First-principles data

Crystal & Space group & Case & observed & Theory & Remark & Result \\
\hline
rhombohedral AgLi & R$\bar{3}$m, rhombohedral & - & - & GGA-PBE & - & DOS within ~0.4 eV of E$_{F}$ 0.344 states/eV per atom \\
Cd3SeS2 & Imm2 & (100) surface, 6.3 Å film & - & HSE06@PBE & - & calculated smallest valence-to-conduction band gap at the same k-point 2.519 eV \\
monoclinic TaBi$_{2}$SbO$_{8}$ & Cm, monoclinic & - & - & GGA-PBEsol & - & volume per atom 14 A^3/atom \\
ordered Sb$_{2}$S$_{1.5}$Te$_{1.5}$ & - & Sb-site Sn (SnSb) (site 2 of 2) in a sheet, 1/8 substitution & - & GGA-PBE & doubtful & substitution energy -0.1 eV \\
monoclinic ordered Pt$_{2}$Ge$_{0.25}$Si$_{0.75}$ & C2/m, monoclinic & neutral Ge antisite on the Si site (GeSi) (site 2 of 2), 24-atom simulation cell, with respect to the elemental phases & - & r²SCAN & - & defect formation enthalpy ΔH$_{f}$ 1.0 eV \\
(11$\bar{2}$0) trigonal SnSi$_{2}$Ge$_{3}$ surface & P3m1, trigonal & 8.0 Å film with H-terminated surfaces & - & GGA-PBE & - & calculated E$_{g}$ 1.2 eV \\
tetragonal B$_{8}$As$_{3}$PSb$_{4}$ & I$\bar{4}$m2, tetragonal & - & - & MACE-MPA-0 (machine-learned potential) & - & Voigt–Reuss–Hill shear modulus 53.93 GPa; polycrystalline Young's modulus (Hill) 142.5 GPa; maximum zone-centre vibrational frequency of the computational cell 504.7 cm-1; mixing energy relative to B$_{2}$AsSb and B$_{2}$PSb in the P$\bar{4}$m2 structure -2.096 meV per atom; ν (Hill average) 0.321; empirically estimated Vickers hardness 8.144 GPa \\
(100) tetragonal Sn$_{2}$CuZr surface & P4/nmm, tetragonal & 6.2 Å thick & - & vdW-DF-C09 & doubtful: it includes the strain energy of another functional's geometry & E$_{surf}$ 1.6 J/m2 \\
Ta3Nb2C5 & C2/m & - & - & r²SCAN & - & DOS within ~0.4 eV of E$_{F}$ 0.327 states/eV per atom \\
(100) orthorhombic SnNi$_{3}$ surface & Pmmn, orthorhombic & 10.5 Å thick & - & r²SCAN & - & work function Φ 4.8 eV \\
(10$\bar{1}$0) hexagonal NbSiC$_{2}$ surface & P6$_{3}$mc, hexagonal & 13.7 Å thick & - & LDA & - & avg. NN distance r$_{NN}$ 1.911 angstrom; geometric slab thickness excluding atomic radii 13.29 angstrom; shortest interatomic contact 1.797 angstrom \\
V3B4 & Immm & (100) surface, 5.9 Å film & - & r²SCAN & - & work function Φ 4.6 eV \\
(0001) hexagonal Ti$_{3}$S$_{4}$ surface & P6$_{3}$/m, hexagonal & 5.0 Å thick & - & GGA-PBE & doubtful: it includes the strain energy of another functional's geometry & E$_{surf}$ 1.0 J/m2 \\
monoclinic MoW$_{2}$Si$_{5}$Ge & C2, monoclinic & - & - & PET-MAD-S 1.6 (machine-learned potential) & - & formation enthalpy -0.2 eV/atom \\
α-SnS & Pnma, orthorhombic & neutral Sn antisite on the S site (SnS), 32 atoms per supercell & - & rVV10 & - & calculated energy of the lowest unoccupied state relative to the highest occupied state 0.000 eV \\
tetragonal GaLiS$_{2}$ & I$\bar{4}$2d, tetragonal & - & - & SevenNet-0 (machine-learned potential) & - & formation enthalpy -1.0 eV/atom \\
BNbO4 & I41/amd & (110) surface, 8.7 Å film & - & GGA-PBE & - & ionization potential 7.8 eV \\
α-PtO$_{2}$ & P$\bar{3}$m1, trigonal & atomically thin sheet, 2L & PtO2 (P-3m1): band gap 1.3 eV (film, optical) & r2SCAN+D3(BJ) & - & calculated E$_{g}$ 1.8 eV \\
rhombohedral ordered Mg$_{0.8}$Zn$_{0.2}$O & R$\bar{3}$m, rhombohedral & O-site H (HO) (site 3 of 3), 1/20 substitution & - & LDA & - & calculated maximum gap around the Fermi energy 3.510 eV; calculated energy of the lowest unoccupied state relative to the highest occupied state 0.000 eV \\
trigonal ordered In$_{0.5}$Al$_{0.5}$N & P3m1, trigonal & Al-site Hg (HgAl) (site 1 of 3), 1/9 substitution & In0.5Al0.5N (alloy, wurtzite, P63mc): optical gap 2.56 eV (film, sputtered on sapphire, degenerate n-type 10^20-10^21 cm-3, Burstein-Moss shifted) & revPBE & doubtful: a missing or small moment may come from starting with too little spin, or none & calculated maximum gap around the Fermi energy 0.783 eV; calculated energy of the lowest unoccupied state relative to the highest occupied state 0.000 eV \\
HInO2 & Pmn21 & (100) surface, 9.8 Å film & - & PBE0@PBE & - & EA 3.9 eV \\
beta-TaNO & P21/c & (001) surface, 7.7 Å film & bulk TaNO (P21/c): smallest direct gap 2.67 eV (powder, optical) & HSE06@PBE & - & calculated smallest valence-to-conduction band gap at the same k-point 3.282 eV \\
3R-InSe & - & atomically thin sheet, 3L & InSe (layered, R3m): optical gap 1.73 eV (few layers, 3 layers, 8 K, photoluminescence) & HSE & - & calculated E$_{g}$ 1.5 eV \\
half-Heusler FeTaSb & - & - & - & rSCAN & - & CBM effective mass 0.35 m_0 \\